Simulation summary

B3 N2 P1 (#119), biaxially strained by +1.5% in the (110) plane / PET-MAD-S 1.6 (machine-learned potential) / mean κ_lat (T = 300 K): 126.9 W/(m·K) / basal-plane (⊥ c) lattice thermal conductivity at T = 300 K: 149.6 W/(m·K) / mean phonon thermal conductivity κ_ph at 300 K, excluding phonon-isotope scattering: 137.9 W/(m·K)
ceria (CeO₂), +1.6% uniaxial strain parallel to [110] / PET-OMat-S (machine-learned potential) / mean κ_lat (T = 300 K): 10.84 W/(m·K) / mean phonon thermal conductivity κ_ph at 300 K, excluding phonon-isotope scattering: 10.85 W/(m·K) [expt.: unstrained CeO2 (Fm-3m): thermal conductivity 0.117 W/(cm K) (ceramic, 320.3 K, sintered, density 6.20 g/cm3)]
As2 Ba2 Cu1 Li1 (#187) / PBEsol (remark: doubtful: two programs disagree under PBEsol) / mean κ_lat (T = 300 K): 2.014 W/(m·K) / basal-plane (⊥ c) lattice thermal conductivity at T = 300 K: 2.063 W/(m·K) / c-axis phonon thermal conductivity κ_ph at T = 300 K: 1.916 W/(m·K) / mean phonon thermal conductivity κ_ph at 300 K, excluding phonon-isotope scattering: 2.026 W/(m·K)
Zr2TiHfO8 (C222) / PBEsol (remark: doubtful: two programs disagree under PBEsol) / mean κ_lat (T = 300 K): 5.746 W/(m·K) / mean phonon thermal conductivity κ_ph at 300 K, excluding phonon-isotope scattering: 5.763 W/(m·K)
Cd2 Mg1 S2 Se1 (#119), biaxially strained by +1.6% in the (001) plane / PET-MAD-S 1.6 (machine-learned potential) / mean κ_lat (T = 300 K): 7.561 W/(m·K) / basal-plane (⊥ c) lattice thermal conductivity at T = 300 K: 8.472 W/(m·K) / mean phonon thermal conductivity κ_ph at 300 K, excluding phonon-isotope scattering: 7.766 W/(m·K)
scheelite-type SrMoO4 (I41/a) / r2SCAN / mean κ_lat (T = 300 K): 3.720 W/(m·K) / basal-plane (⊥ c) lattice thermal conductivity at T = 300 K: 3.958 W/(m·K) / c-axis phonon thermal conductivity κ_ph at T = 300 K: 3.244 W/(m·K) / mean phonon thermal conductivity κ_ph at 300 K, excluding phonon-isotope scattering: 3.770 W/(m·K) [expt.: thermal conductivity 4 W/(m K) (scheelite, single crystal, along a), thermal conductivity 4.2 W/(m K) (in the basal plane, 300 K), thermal conductivity 0.041 W/(cm K) (scheelite, single crystal, along c)]
Bi1 Co2 Sb1 Zr2 (#115), 1:1 superlattice / PET-OMat-S (machine-learned potential) / mean κ_lat (T = 300 K): 13.93 W/(m·K) / basal-plane (⊥ c) lattice thermal conductivity at T = 300 K: 14.16 W/(m·K) / c-axis phonon thermal conductivity κ_ph at T = 300 K: 13.48 W/(m·K) / mean phonon thermal conductivity κ_ph at 300 K, excluding phonon-isotope scattering: 14.28 W/(m·K)
O5 Ta2 (#59), +1% uniaxial strain parallel to [001] / r2SCAN / mean κ_lat (T = 300 K): 13.08 W/(m·K) / mean phonon thermal conductivity κ_ph at 300 K, excluding phonon-isotope scattering: 13.08 W/(m·K) [expt.: O5 Ta2 (phase not stated): thermal conductivity 0.2 W/(m K) (thin film coating, photothermal displacement)]
Nb1 O8 V1 Y2 (#119) / r2SCAN / mean κ_lat (T = 300 K): 4.505 W/(m·K) / basal-plane (⊥ c) lattice thermal conductivity at T = 300 K: 4.098 W/(m·K) / c-axis phonon thermal conductivity κ_ph at T = 300 K: 5.318 W/(m·K) / mean phonon thermal conductivity κ_ph at 300 K, excluding phonon-isotope scattering: 4.507 W/(m·K)
Br1 Sb1 Se1 (#160) / PET-OMat-S+D3(BJ) (machine-learned potential) / mean κ_lat (T = 300 K): 1.834 W/(m·K) / basal-plane (⊥ c) lattice thermal conductivity at T = 300 K: 2.444 W/(m·K) / c-axis phonon thermal conductivity κ_ph at T = 300 K: 0.615 W/(m·K) / mean phonon thermal conductivity κ_ph at 300 K, excluding phonon-isotope scattering: 1.844 W/(m·K)
Al1 In1 N2 (#166), biaxially strained by +2.4% in the (0001) plane / PBEsol (remark: doubtful) / mean κ_lat (T = 300 K): 7.537 W/(m·K) / basal-plane (⊥ c) lattice thermal conductivity at T = 300 K: 6.911 W/(m·K) / c-axis phonon thermal conductivity κ_ph at T = 300 K: 8.790 W/(m·K) / mean phonon thermal conductivity κ_ph at 300 K, excluding phonon-isotope scattering: 7.542 W/(m·K)
Al3 Ga2 In1 P6 (#115), under an applied pressure of 1 GPa / PET-OMAD-S (machine-learned potential) / mean κ_lat (T = 300 K): 26.85 W/(m·K) / basal-plane (⊥ c) lattice thermal conductivity at T = 300 K: 31.22 W/(m·K) / c-axis phonon thermal conductivity κ_ph at T = 300 K: 18.11 W/(m·K) / mean phonon thermal conductivity κ_ph at 300 K, excluding phonon-isotope scattering: 27.14 W/(m·K)
ScGaAlN3 (P3m1), -1% uniaxial strain along [1-100] / PET-OMat-S (machine-learned potential) / mean κ_lat (T = 300 K): 7.149 W/(m·K) / basal-plane (⊥ c) lattice thermal conductivity at T = 300 K: 7.945 W/(m·K) / c-axis phonon thermal conductivity κ_ph at T = 300 K: 5.556 W/(m·K) / mean phonon thermal conductivity κ_ph at 300 K, excluding phonon-isotope scattering: 7.166 W/(m·K)
MgHgSe2 (P21/m) / PET-MAD-S 1.6 (machine-learned potential) / mean κ_lat (T = 300 K): 1.400 W/(m·K) / mean phonon thermal conductivity κ_ph at 300 K, excluding phonon-isotope scattering: 1.411 W/(m·K)
Al3 P2 Sb1 (#119) / PET-MAD-S 1.6+D3(BJ) (machine-learned potential) / mean κ_lat (T = 300 K): 31.75 W/(m·K) / basal-plane (⊥ c) lattice thermal conductivity at T = 300 K: 36.61 W/(m·K) / mean phonon thermal conductivity κ_ph at 300 K, excluding phonon-isotope scattering: 32.17 W/(m·K)
In2GaP3 (P3m1), -2.25% biaxial strain in the (0001) plane / PET-OMat-S (machine-learned potential) / mean κ_lat (T = 300 K): 33.21 W/(m·K) / basal-plane (⊥ c) lattice thermal conductivity at T = 300 K: 33.84 W/(m·K) / c-axis phonon thermal conductivity κ_ph at T = 300 K: 31.94 W/(m·K) / mean phonon thermal conductivity κ_ph at 300 K, excluding phonon-isotope scattering: 33.79 W/(m·K)
cubic BAs (#216), +1% uniaxial strain parallel to [001] / PBEsol / mean κ_lat (T = 300 K): 1184 W/(m·K) / basal-plane (⊥ c) lattice thermal conductivity at T = 300 K: 1185 W/(m·K) / c-axis phonon thermal conductivity κ_ph at T = 300 K: 1183 W/(m·K) / mean phonon thermal conductivity κ_ph at 300 K, excluding phonon-isotope scattering: 1362 W/(m·K) [expt.: unstrained BAs (cubic, F-43m): thermal conductivity 1300 W/(m K); unstrained BAs (zincblende, F-43m): thermal conductivity 1300 W/(m K) (single crystal, 298 K), thermal conductivity 1180 W/(m K) (single crystal, 298 K, isotopically pure 11B, highest of many spots, time-domain thermoreflectance)]
irarsite (IrAsS) (P213) / PET-MAD-S 1.6 (machine-learned potential) / mean κ_lat (T = 300 K): 34.05 W/(m·K) / mean phonon thermal conductivity κ_ph at 300 K, excluding phonon-isotope scattering: 34.36 W/(m·K)
Ca3 S2 Se1 (#164), biaxially strained by -2.4% in the (10-10) plane / PET-MAD-S 1.6 (machine-learned potential) / mean κ_lat (T = 300 K): 10.40 W/(m·K) / basal-plane (⊥ c) lattice thermal conductivity at T = 300 K: 10.97 W/(m·K) / c-axis phonon thermal conductivity κ_ph at T = 300 K: 9.262 W/(m·K) / mean phonon thermal conductivity κ_ph at 300 K, excluding phonon-isotope scattering: 10.94 W/(m·K)
Al1 Ga2 N3 (#36) / PET-OMat-S (machine-learned potential) / mean κ_lat (T = 300 K): 96.59 W/(m·K) / mean phonon thermal conductivity κ_ph at 300 K, excluding phonon-isotope scattering: 101.7 W/(m·K)
cubic CdS (#216) / PBEsol / mean κ_lat (T = 300 K): 15.98 W/(m·K) / mean phonon thermal conductivity κ_ph at 300 K, excluding phonon-isotope scattering: 16.89 W/(m·K) [expt.: CdS (P63mc): thermal conductivity 20 W/(m K) (283 K, handbook value)]
cubic KTaO₃ / PET-OMat-S (machine-learned potential) / mean κ_lat (T = 300 K): 11.17 W/(m·K) / mean phonon thermal conductivity κ_ph at 300 K, excluding phonon-isotope scattering: 11.22 W/(m·K) [expt.: thermal conductivity 13.1 W/(m K) (300 K)]
Al2 Ga3 N5 (#119), under an applied pressure of 4 GPa / PET-OMAD-S (machine-learned potential) / mean κ_lat (T = 300 K): 99.27 W/(m·K) / basal-plane (⊥ c) lattice thermal conductivity at T = 300 K: 118.7 W/(m·K) / mean phonon thermal conductivity κ_ph at 300 K, excluding phonon-isotope scattering: 107.4 W/(m·K) [expt.: Al0.4Ga0.6N (alloy, P63mc): thermal conductivity 25 W/(m K) (300 K, 0.7 um thick HVPE film on sapphire, 3-omega)]
Ca1 P2 Zn2 (#164), biaxially strained by +1.5% in the (0001) plane / PET-OMat-S (machine-learned potential) / mean κ_lat (T = 300 K): 4.478 W/(m·K) / basal-plane (⊥ c) lattice thermal conductivity at T = 300 K: 4.857 W/(m·K) / c-axis phonon thermal conductivity κ_ph at T = 300 K: 3.719 W/(m·K) / mean phonon thermal conductivity κ_ph at 300 K, excluding phonon-isotope scattering: 4.589 W/(m·K) [expt.: unstrained Ca1 P2 Zn2 (P-3m1): thermal conductivity 3.3 W/(m K) (295 K, experimental lattice thermal conductivity)]